Calculated properties

[r²SCAN+D3(BJ)] TaW2S2Se4 in P3m1: volume per atom = 20.7 Å³ per atom
[HSE06 hybrid DFT] β-SnSe: calculated electronic band gap = 0.48 eV [experiment: SnSe (orthorhombic Pnma layered): band gap = 0.83 eV (295 K, near-infrared absorption spectroscopy)]
[r2SCAN meta-GGA] Pt10CoNi in P2/m (remark: not the ground state): volume per atom = 15.0 Å³ per atom
[BEEF-vdW] In2AlP2As in I4/mmm: DOS near E_F (about ±0.2 eV) = 0.508 states/eV per atom, shear modulus (VRH average) = 32.68 GPa, Hill Young's modulus E_H = 84.89 GPa, elastic tensor component C11 = 118.7 GPa, elastic tensor component C12 = 58.39 GPa, elastic tensor component C13 = 36.04 GPa
[PET-OMat-S (machine-learned potential)] Rh5Pd in P-3m1: volume per atom = 14.2 Å³ per atom
[SOGGA11] TaCoPtAl5 in Pmm2: DOS near E_F (about ±0.2 eV) = 0.442 states/eV per atom, shear modulus (VRH average) = 68.57 GPa, Hill Young's modulus E_H = 175.6 GPa, ν (Hill average) = 0.280, aggregate compressional wave velocity V_P = 5.328 km/s, transverse acoustic velocity v_T in polycrystalline form = 2.945 km/s
[DFT (PBEsol)] Ni9ZnSn2 in P4/mmm: heat of formation = -0.19 eV/atom
[r2SCAN meta-GGA] Cu2FeAlO4 in P-3m1, +3% biaxial strain in the (10-10) plane: net magnetization = 0.62 μ_B/atom
[rMGGAC] NCl in F-43m: DOS near E_F (about ±0.2 eV) = 0.991 states/eV per atom, mean Fermi velocity ⟨v_F⟩ = 3.566 10⁵ m/s
[PET-OMat-S (machine-learned potential)] FeCo8 in I4/mmm: volume per atom = 11.0 Å³ per atom
[HSE06 hybrid DFT] CaAg2Ge2 in I4/mmm: calculated electronic band gap = 0.00 eV
[MS2] SbGaBr6 in R-3: calculated smallest direct gap = 1.795 eV